DFT results

compound & space group & system & functional & remark & result & measured \\
\hline
Pb4TeSe3 & R3m & - & LDA & - & bulk modulus 46 GPa & - \\
GeSc$_2$TeS$_3$ & Imm2 & - & PW91 & - & calculated band gap 0.00 eV & - \\
alpha-germanium selenide & Pnma & 2D form, 3-layer & HSE06@PBE & - & calculated band gap 1.37 eV & GeSe (Pnma): band gap 1.26 eV (nanostructure, 4 layers, diffuse reflectance) \\
GaAl$_2$N$_3$ & P3m1 & neutral N monovacancy (next to 1 Al and 3 Ga), 24 atoms/cell & PBE & doubtful & net spin moment of the cell 0.062 μB; largest spin moment on one atom 0.003 μB & - \\
ordered Ge$_{1.5}$Si$_{1.5}$N$_4$ & P-6 & neutral N monovacancy (next to 2 Ge and 1 Si), 28 atoms/cell & PBE+D3(BJ) & doubtful & net spin moment of the cell 0.333 μB; largest spin moment on one atom 0.075 μB & - \\
TiCrC$_2$ & R-3m & W atom occupying a Cr lattice site, site fraction 1/7 & PBEsol & - & substitution energy -0.33 eV & - \\
(0001)-oriented rh-indium oxide surface & - & thickness t = 9.8 Å & LDA & doubtful: it includes the strain energy of another functional's geometry & surface energy 1.24 J/m² & - \\
Sc$_5$InN$_6$ & C2/m & neutral N monovacancy (next to 6 Sc), supercell size: 36 atoms, reference: pure elements & PET-OMAD-S (machine-learned potential) & - & formation energy 4.08 eV & - \\